Computed values

| Compound | Symmetry | System | Theory | Result | experiment |
|---|---|---|---|---|---|
| trigonal B3As2Bi | P3m1, No. 156 | - | DFT-PBEsol | crystal density 6.893 g/cc; average nearest-neighbor distance 2.097 angstrom; cell parameter a 3.537 angstrom; lattice constant c 8.700 angstrom; mean bond length between the Bi site and its 4 nearest neighbours 2.276 angstrom | - |
| stannite Cu2ZnGeS4 | I-42m | - | DFT-PBEsol | crystal density 4.485 g/cc; average nearest-neighbor distance 2.268 angstrom; cell parameter a 5.257 angstrom; lattice constant c 10.54 angstrom; mean bond length between the S site and its 4 nearest neighbours 2.279 angstrom | density 4.354 g/cm³ (stannite, 300 K, X-ray), a = 5.342, c = 10.513 Å (stannite, 300 K) |
| monoclinic Na3YLu2S6 | C2/m, No. 12 | - | DFT-PBEsol | crystal density 4.513 g/cc; average nearest-neighbor distance 2.723 angstrom; cell parameter a 6.720 angstrom; unit-cell parameter b 11.64 angstrom; lattice constant c 6.958 angstrom; ∠(a, c) of the conventional cell 108.8 degrees | - |
| tetragonal MoRhAl2 | P4/mmm, No. 123 | - | DFT-PBEsol | crystal density 7.486 g/cc; average nearest-neighbor distance 2.635 angstrom; cell parameter a 4.416 angstrom; lattice constant c 2.876 angstrom; mean bond length between the Mo site and its 12 nearest neighbours 2.756 angstrom | - |
| rhombohedral BaSr2Al3Si3H3 | R3, No. 146 | - | DFT-PBEsol | crystal density 3.492 g/cc; average nearest-neighbor distance 2.122 angstrom; cell parameter a 7.337 angstrom; lattice constant c 14.71 angstrom; average distance from Sr to its 3 nearest neighbors 2.460 angstrom; average distance from Ba to its 3 nearest neighbors 2.573 angstrom | - |
| half-Heusler MgCuBi | F-43m, No. 216 | - | DFT-PBEsol | crystal density 7.748 g/cc; average nearest-neighbor distance 2.744 angstrom; cell parameter a 6.337 angstrom; mean bond length between the Bi site and its 4 nearest neighbours 2.744 angstrom | a = 6.269 Å (cubic) |
| cubic ordered Cs0.75Rb0.25Cl | Pm-3m, No. 221 | - | DFT-PBEsol | crystal density 3.265 g/cc; average nearest-neighbor distance 3.414 angstrom; cell parameter a 6.828 angstrom; average distance from Rb to its 6 nearest neighbors 3.414 angstrom; average distance from Cs to its 6 nearest neighbors 3.414 angstrom | - |
| orthorhombic VTaN2 | Imm2, No. 44 | - | DFT-PBEsol | crystal density 11.26 g/cc; average nearest-neighbor distance 2.120 angstrom; cell parameter a 2.847 angstrom; unit-cell parameter b 5.501 angstrom; lattice constant c 4.893 angstrom; mean bond length between the Ta site and its 6 nearest neighbours 2.142 angstrom | - |
| rhombohedral Ni3Sc2S2 | R-3m, No. 166 | - | DFT-PBEsol | crystal density 5.392 g/cc; average nearest-neighbor distance 2.297 angstrom; cell parameter a 5.143 angstrom; lattice constant c 13.32 angstrom; mean distance between the Sc site and its first-shell neighbors 2.655 angstrom | - |
| CoAs | P63/mmc | - | DFT-PBEsol | crystal density 8.417 g/cc; average nearest-neighbor distance 2.374 angstrom; cell parameter a 3.510 angstrom; lattice constant c 4.950 angstrom; mean bond length between the Co site and its 8 nearest neighbours 2.400 angstrom | CoAs (Pnma): density 8.22 g/cm³ (300 K) |
| Pd3Rh | Pm-3m | - | DFT-PBEsol | crystal density 12.29 g/cc; average nearest-neighbor distance 2.722 angstrom; cell parameter a 3.850 angstrom; average distance from Pd to its 12 nearest neighbors 2.722 angstrom; average distance from Rh to its 12 nearest neighbors 2.722 angstrom | - |
| NaCl-type stannous selenide | - | - | DFT-PBEsol | crystal density 6.250 g/cc; average nearest-neighbor distance 2.972 angstrom; cell parameter a 5.945 angstrom; mean bond length between the Se site and its 6 nearest neighbours 2.972 angstrom | a = 6.023 Å (NaCl type); SnSe (Pnma): density 6.18 g/cm³ (theoretical (fully dense) density) |
| tetragonal HfNbC2 | P4/mmm, No. 123 | - | DFT-PBEsol | crystal density 10.61 g/cc; average nearest-neighbor distance 2.256 angstrom; average distance from Hf to its 6 nearest neighbors 2.261 angstrom; average distance from Nb to its 6 nearest neighbors 2.261 angstrom | - |
| trigonal CaCd2Sb2 | P-3m1, No. 164 | - | DFT-r2SCAN | crystal density 5.822 g/cc; average nearest-neighbor distance 2.959 angstrom; cell parameter a 4.684 angstrom; lattice constant c 7.634 angstrom; mean bond length between the Cd site and its 4 nearest neighbours 2.912 angstrom | a = 4.649, c = 7.597 Å (diffraction) |
| fcc iridium | Fm-3m, No. 225 | +1.5% isotropic strain within the (001) plane | DFT-PBEsol | crystal density 22.31 g/cc; average nearest-neighbor distance 2.713 angstrom; d_min(Ir–first shell) 2.713 angstrom; largest Ir–ligand distance in the first coordination shell 2.749 angstrom; perpendicular strain ε_⊥ along the (001) normal -1.147 % | unstrained Ir (native iridium, Fm-3m): density 22.65 g/cm³ |
| RuO2 | P42/mnm | - | DFT-PBEsol | crystal density 7.166 g/cc; average nearest-neighbor distance 1.933 angstrom; cell parameter a 4.466 angstrom; lattice constant c 3.092 angstrom; mean bond length between the Ru site and its 6 nearest neighbours 1.959 angstrom | density 6.97 g/cm³ (rutile), a = 4.51, c = 3.11 Å (tetragonal) |
| cubic cobalt monoaluminide (CoAl) | P2_13, No. 198 | - | DFT-PBEsol | crystal density 6.078 g/cc; average nearest-neighbor distance 2.359 angstrom; cell parameter a 4.545 angstrom; mean bond length between the Co site and its 7 nearest neighbours 2.436 angstrom | CoAl (B2, Pm-3m): density 6.14 g/cm³ (from lattice parameters) |
| YSi2 | P6/mmm | - | DFT-PBEsol | crystal density 4.319 g/cc; average nearest-neighbor distance 2.582 angstrom; cell parameter a 4.067 angstrom; lattice constant c 3.893 angstrom; mean bond length between the Si site and its 3 nearest neighbours 2.348 angstrom | density 4.265 g/cm³ (hexagonal, X-ray), a = 3.85, c = 4.14 Å (AlB2 type) |
| hexagonal Laves phase YOs2 | - | - | DFT-PBEsol | crystal density 14.83 g/cc; average nearest-neighbor distance 2.754 angstrom; cell parameter a 5.248 angstrom; lattice constant c 8.816 angstrom; mean bond length between the Y site and its 16 nearest neighbours 3.138 angstrom | a = 5.307, c = 8.786 Å (MgZn2 type (C14)) |
| cubic Sc4NiPd3Sb4 | P-43m, No. 215 | - | DFT-PBEsol | crystal density 7.161 g/cc; average nearest-neighbor distance 2.663 angstrom; cell parameter a 6.234 angstrom; average distance from Ni to its 8 nearest neighbors 2.647 angstrom; average distance from Pd to its 8 nearest neighbors 2.718 angstrom | - |
| rhombohedral ordered Ga0.5Al0.5P | R3m, No. 160 | - | DFT-PBEsol | crystal density 3.252 g/cc; average nearest-neighbor distance 2.360 angstrom; cell parameter a 3.855 angstrom; lattice constant c 18.88 angstrom; mean bond length between the Ga site and its 4 nearest neighbours 2.360 angstrom | - |
| TiVCN | P3m1 | - | DFT-PBEsol | crystal density 5.566 g/cc; average nearest-neighbor distance 2.091 angstrom; cell parameter a 2.842 angstrom; lattice constant c 5.324 angstrom; mean bond length between the V site and its 6 nearest neighbours 2.078 angstrom | - |
| cubic antiperovskite Sr3NAs | - | - | DFT-PBEsol | crystal density 4.529 g/cc; average nearest-neighbor distance 2.736 angstrom; cell parameter a 5.053 angstrom; mean bond length between the As site and its 12 nearest neighbours 3.573 angstrom | - |
| vacancy-ordered double perovskite caesium hexachloroplumbate(IV) | - | - | DFT-r2SCAN | crystal density 3.884 g/cc; average nearest-neighbor distance 2.811 angstrom; cell parameter a 10.54 angstrom; mean bond length between the Pb site and its 6 nearest neighbours 2.548 angstrom | a = 10.44 Å (K2PtCl6 type (J1_1)) |